DFT results

LuAlO3 [Pnma] by HSEsol -> calculated least direct gap 7.87 eV, density 8.54 g/cm³, energy above competing phases -9 meV/atom [lab value: density 8.34 g/cm³ (perovskite, single crystal)]
Bi3AsO6 [P-1] by HSE06+D3 -> formation energy -1.2 eV/atom
aluminum oxide (Al2O3) [R-3m] by hybrid DFT (HSE06) -> calculated band gap 0.0 eV [lab value: Al2O3 (R-3c): band gap 8.8 eV]
thallium indium oxide TlIn2O4 [Fd-3m] by DFT (r2SCAN) -> volume 15 Å³/atom
Ti2NS2 [P-3m1] by DFT (r2SCAN) -> formation energy -1.6 eV/atom
Sr2HfGeO6 [I4_1/amd] by DFT (PBEsol) -> density 7.02 g/cm³, energy above competing phases 34 meV/atom
LaY2Al3O9 [Pnma] by DFT (r2SCAN) -> volume 10 Å³/atom
Sc2HfC2I [P6_3/mmc] by r2SCAN, for its lowest face -> surface energy 0.12 J/m², work function 3.52 eV
Sr4MgSiTe2Se [P63/mmc] by DFT (r2SCAN) -> calculated least direct gap 1.52 eV
rubidium antimonide RbSb [P2_1/c] by r2SCAN+rVV10 -> formation energy -0.6 eV/atom [lab value: RbSb (P212121): formation enthalpy -100 kJ/mol (298.15 K, National Bureau of Standards selected value)]
HgGaS2Cl [Pca2_1], (010) slab by band alignment in G0W0 (on r2SCAN's bands) -> ionisation energy by G0W0 at the most stable face 8.66 eV, electron affinity by G0W0 5.51 eV
cesium indium aluminum telluride Cs3In2AlTe6 [I4/mcm] by r2SCAN+rVV10 -> shear modulus 12 GPa, Young's modulus 29 GPa
Sn2(OH)Cl2F3 [P1] by r2SCAN+rVV10 -> formation energy -1.9 eV/atom
CrOF [Pmmn] by r2SCAN+U+rVV10 -> exfoliation energy 26.7 meV/Å²
Ta3Ru8Sn5 [P4/mmm] by DFT (r2SCAN) -> shear modulus 94 GPa, Young's modulus 248 GPa
potassium bismuth oxide K3BiO3 [I-43m] by the study of doping limits (r2SCAN, against HSE06's band edges) -> n-type doping limit below the conduction-band bottom 0.41 eV
Zn2Ni(BF4)2F6 [R-3] by hybrid DFT (HSE06) -> calculated least direct gap 3.30 eV
CsLiZnAl2Te5 [P2221] by HSE06+D3 -> calculated band gap 2.1 eV
YIr(CN)4 [I4/m] by DFT (r2SCAN) -> bulk modulus 13 GPa
Mo19Si5B16 [P-4m2] by DFT (r2SCAN) -> formation energy -0.5 eV/atom
La5Zn3P3O5Br2 [P4/nmm] by r2SCAN+rVV10 -> density 5.91 g/cm³, energy above competing phases 4 meV/atom, cohesive energy 5.52 eV/atom
Zr6O2N [P-31m] by DFT (r2SCAN) -> volume 16 Å³/atom
tetragonal AIS by DD-r2SCANH with spin-orbit coupling -> excess of the least direct gap over the band gap by DD-r2SCANH 0.00 eV
Ca4GeTe2 [I-42d] by r2SCAN+rVV10 -> calculated band gap 1.3 eV